DFT results

GGA-PBE run on orthorhombic Sn₂FeRe₅ (Amm2, orthorhombic), at p = 15 GPa finished: DOS near EF (about ±0.2 eV) = 0.840 states/eV per atom, spin polarization near the Fermi level = -5.70 %, maximum local spin moment = 2.092 Bohr magnetons
MS2 run on rhombohedral AlTaCSi (R3m, rhombohedral) finished: DOS near EF (about ±0.2 eV) = 0.261 states/eV per atom, avg. Fermi velocity vF = 6.459 10⁵ m/s
GGA-PBEsol run on cubic RuHfCaSrO₆ (F-43m, cubic) finished: DOS near EF (about ±0.2 eV) = 0.273 states/eV per atom, spin polarization near the Fermi level = -83.01 %, maximum local spin moment = 1.391 Bohr magnetons
r²SCAN run on monoclinic RuPd₃Pt₂Si₃ (Pm, monoclinic), uniaxial strain ε = -0.75% along [100] finished: DOS near EF (about ±0.2 eV) = 0.384 states/eV per atom, elastic strain energy = 0.346 meV atom⁻¹, tension-positive uniaxial stress = -1.017 GPa
LDA run on hexagonal Bi₂MoWBr₂ (P-6m2, hexagonal) finished: DOS near EF (about ±0.2 eV) = 1.118 states/eV per atom, spin polarization near the Fermi level = 3.12 %, maximum local spin moment = 0.098 Bohr magnetons
GGA-PBE run on C15 Ir₂Y, under biaxial strain of -1% in the (001) plane finished: DOS near EF (about ±0.2 eV) = 0.596 states/eV per atom
revPBE run on MnPt2CoB2 (Cm), +3.6% biaxial strain in the (001) plane finished: DOS near EF (about ±0.2 eV) = 0.728 states/eV per atom, spin polarization near the Fermi level = -37.50 %, maximum local spin moment = 3.303 Bohr magnetons
PW91 run on CdSnAsBi (R3m) (remark: doubtful) finished: DOS near EF (about ±0.2 eV) = 0.073 states/eV per atom
rev-vdW-DF2 run on rhombohedral Si₂C₃ (R3m, rhombohedral) finished: DOS near EF (about ±0.2 eV) = 0.130 states/eV per atom
GGA-PBEsol run on tetragonal Pd₂BaPAs (P4/mmm, tetragonal), under biaxial strain of +3% in the (001) plane finished: DOS near EF (about ±0.2 eV) = 0.334 states/eV per atom, elastic strain energy = 14.53 meV atom⁻¹, mean biaxial stress (tension positive) = 4.013 GPa
LDA run on alpha-AuO₂F₆, at p = 8 GPa finished: DOS near EF (about ±0.2 eV) = 0.740 states/eV per atom
r²SCAN run on orthorhombic AuIn₃Ag₃Sb (Pmm2, orthorhombic) (remark: doubtful: the k-mesh, or the interpolation on it, may be too coarse) finished: DOS near EF (about ±0.2 eV) = 0.306 states/eV per atom
RPBE run on rocksalt HfN (Fm-3m, cubic) finished: DOS near EF (about ±0.2 eV) = 0.317 states/eV per atom, avg. Fermi velocity vF = 10.52 10⁵ m/s, GH = 149.0 GPa, Young's modulus (Voigt–Reuss–Hill average) = 374.8 GPa, elastic constant C11 = 555.9 GPa, elastic constant C12 = 109.4 GPa [measured: shear modulus 202 GPa (cubic), Young's modulus 411 GPa (rock salt), C11 679 GPa (rock salt), C12 119 GPa (295 K, neutron scattering)]
GGA-PBEsol run on WMo3S12, sheet finished: DOS near EF (about ±0.2 eV) = 0.349 states/eV per atom
GGA-PBEsol run on tetragonal Al₂CuNi (P4/mmm, tetragonal), uniaxial strain ε = +2% along [001] finished: DOS near EF (about ±0.2 eV) = 0.224 states/eV per atom, avg. Fermi velocity vF = 9.173 10⁵ m/s, elastic strain energy = 0.878 meV atom⁻¹, tension-positive uniaxial stress = 1.347 GPa
GGA-PBEsol run on tetragonal In₄CuPd (I422, tetragonal) finished: DOS near EF (about ±0.2 eV) = 0.418 states/eV per atom
GGA-PBE run on orthorhombic PdLa (Cmcm, orthorhombic), at the lattice parameters of LaAu finished: DOS near EF (about ±0.2 eV) = 0.825 states/eV per atom, avg. Fermi velocity vF = 4.498 10⁵ m/s
GGA-PBEsol run on trigonal Cd₂EuPSb (P3m1, trigonal) (remark: doubtful) finished: DOS near EF (about ±0.2 eV) = 0.281 states/eV per atom, spin polarization near the Fermi level = 80.71 %
LDA run on rhombohedral V₂Hf₃N₅ (R-3m, rhombohedral), (0001)-plane biaxial strain: +3%, cell clamped out of plane finished: DOS near EF (about ±0.2 eV) = 0.545 states/eV per atom
LDA run on Li2Ga (Cmcm), +1.5% biaxial strain in the (010) plane finished: DOS near EF (about ±0.2 eV) = 0.232 states/eV per atom, elastic strain energy = 1.400 meV atom⁻¹, mean biaxial stress (tension positive) = 1.066 GPa
SCAN run on Cs4Ge3S3 (Fmm2), on the lattice of Cs4Si3S3 (remark: doubtful) finished: DOS near EF (about ±0.2 eV) = 0.263 states/eV per atom
LDA run on hexagonal ReMoSe₄ (P-6m2, hexagonal) finished: DOS near EF (about ±0.2 eV) = 0.555 states/eV per atom
GGA-PBE run on trigonal V₂S₂SeTe (P3m1, trigonal) finished: DOS near EF (about ±0.2 eV) = 0.361 states/eV per atom, spin polarization near the Fermi level = -45.14 %, maximum local spin moment = 1.076 Bohr magnetons
RPBE run on monoclinic Mo₂W (C2/m, monoclinic) finished: DOS near EF (about ±0.2 eV) = 0.536 states/eV per atom
LDA run on cubic InS (Fm-3m, cubic) finished: DOS near EF (about ±0.2 eV) = 0.470 states/eV per atom, avg. Fermi velocity vF = 8.227 10⁵ m/s, GH = 17.30 GPa, Young's modulus (Voigt–Reuss–Hill average) = 48.11 GPa, elastic constant C11 = 96.50 GPa, elastic constant C12 = 61.77 GPa
vdW-DF-cx run on orthorhombic CoFeC₂ (Pmc2₁, orthorhombic) finished: DOS near EF (about ±0.2 eV) = 0.581 states/eV per atom, spin polarization near the Fermi level = -21.96 %, maximum local spin moment = 2.022 Bohr magnetons
r²SCAN run on hexagonal PtSSe (P6₃mc, hexagonal) finished: DOS near EF (about ±0.2 eV) = 0.552 states/eV per atom
WC run on alpha-Ti (P63/mmc) finished: DOS near EF (about ±0.2 eV) = 1.172 states/eV per atom, avg. Fermi velocity vF = 2.627 10⁵ m/s
GGA-PBEsol run on monoclinic Ni₂Pd₂GeSi₃ (Pm, monoclinic), under biaxial strain of -1% in the (001) plane finished: DOS near EF (about ±0.2 eV) = 0.340 states/eV per atom, elastic strain energy = 2.257 meV atom⁻¹, mean biaxial stress (tension positive) = -2.538 GPa
LDA run on rhombohedral CSi₃ (R3m, rhombohedral) finished: DOS near EF (about ±0.2 eV) = 0.190 states/eV per atom, avg. Fermi velocity vF = 7.358 10⁵ m/s
LDA run on trigonal Hf₂S₃Se (P3m1, trigonal) (remark: doubtful) finished: DOS near EF (about ±0.2 eV) = 0.151 states/eV per atom
GFN1-xTB (tight binding) run on NbMoS3Se (P3m1) finished: DOS near EF (about ±0.2 eV) = 0.754 states/eV per atom, elastic constant C11 = 118.0 GPa, elastic constant C12 = 38.46 GPa, elastic constant C13 = 12.33 GPa, elastic constant C33 = 100.1 GPa, elastic constant C44 = -1.92 GPa